DFT results

Formula, Symmetry, Case, measured, Method, Average volume per atom [A^3/atom]
Ti₃Ni₂Ga, "P4/mmm, No. 123", -, -, r2SCAN meta-GGA, 14.1
GaAl₃N₃As, "P3m1, No. 156", -2.4% biaxial strain in the (0001) plane, -, DFT-LDA, 12.6
Y₃AuAl₃Si₂, "P6̄2m, No. 189", -, -, PET-OMat-S (machine-learned potential), 19.9
Ni₂CuAuSn₈, "I4/mmm, No. 139", -, -, HSE06 hybrid DFT, 21.9
TiTaWMo, "Pm, No. 6", -, -, r2SCAN+rVV10, 16.3
Mg₇ZnGe₄, "P4̄3m, No. 215", -, -, SevenNet-0 (machine-learned potential), 21.4
CaNiSi₂, "R3̄m, No. 166", -, -, MS1, 17.6
CdZn₃SeTe₃, "R3m, No. 160", at 2 GPa, -, WC, 27.6
MgZr2Sn, I4/mmm, -, -, DFT-LDA, 20.4
CaAl2O4, P21/m, -1.6% biaxial strain in the (001) plane, unstrained CaAl2O4 (P21/c): volume = 12.73 Å³/atom (diffraction), r2SCAN meta-GGA, 10.1
ScInN₂, "C2/m, No. 12", -, -, DFT (PBEsol), 11.8
Cu₂HgGeS₂Te₂, "Fmm2, No. 42", +1.6% biaxial strain in the (010) plane, -, DFT (PBEsol), 24.0
Y2CrN, R-3m, -, -, rSCAN, 20.4
HgIn₄Sb₄S, "R3m, No. 160", +1% uniaxial strain along [1-100], -, r2SCAN meta-GGA, 33.7
Mg₂ScTi₃C₂Sn₂, "Fmmm, No. 69", -, -, SevenNet-0 (machine-learned potential), 16.4
Cd2SnPbSb4, I-4, -, -, DFT (PBEsol), 35.0